crystal  space group  functional  ΔH_f [eV atom⁻¹]  measured
AlNa2BO4  No. 82  r²SCAN  -2.6  -
monoclinic lithium metatitanate  -  r²SCAN  -2.9  formation enthalpy -1671 kJ/mol (298.15 K, National Bureau of Standards selected value)
PtCaGe  No. 62  r²SCAN  -1.0  -
Zr3Ge2  No. 127  r²SCAN  -0.9  -
Al4GeO8  No. 12  r²SCAN  -3.0  -
V3BO6  No. 62  r2SCAN+U  -2.6  -
WVO4  No. 60  r²SCAN  -2.4  -
half-Heusler SnPtTi  -  HSE  -1.0  -
BiTl2Rb  No. 225  r2SCAN+rVV10  -0.2  -
ThP2S6  No. 84  HSE  -1.0  -
Mn3Nb3C  No. 109  r²SCAN  -0.3  -
VCa6O8  No. 225  r²SCAN  -3.1  -
rock-salt thorium(IV) carbide  No. 225  GGA-PBEsol  -0.3  formation enthalpy -125.6 kJ/mol (298 K)
MoTiB  No. 63  r²SCAN  -0.6  -
RuGe2  C2/m  r²SCAN  -0.2  -
PtBaGe  No. 198  r²SCAN  -1.0  -
Hf8MnTe6  No. 59  r2SCAN+rVV10  -0.7  -
HgPt4Ac  No. 216  revTPSS  -0.7  -
Mo3Ba4O10  No. 139  r2SCAN+U  -2.7  -
PaTlO3  No. 227  r²SCAN  -2.9  -
V2NbP  No. 63  r²SCAN  -0.8  -
GaInTeS2  No. 36  r2SCAN+rVV10  -0.7  -
GaV3O8  Cm  HSE  -2.4  -
K2CoPt2S4  Fmmm  HSE  -0.9  -
SrC4H4O6·H2O  P21  r2SCAN+rVV10  -1.2  -
Ga3AlP4  I-42m  HSE  -0.6  -
geikielite (magnesium titanium trioxide)  No. 148  r²SCAN  -3.3  formation enthalpy -1570 kJ/mol (298 K, Kubaschewski's thermochemical tables)
Ti4AlGe6Si  I-4m2  r²SCAN  -0.5  -
ScBeCsSe3  No. 63  r²SCAN  -1.6  -
ordered TbTe0.5S0.5  No. 160  r²SCAN  -2.0  -
TbFeAl4  Pmma  r²SCAN  -0.4  -
AlAgGeTe4  No. 82  r²SCAN  -0.3  -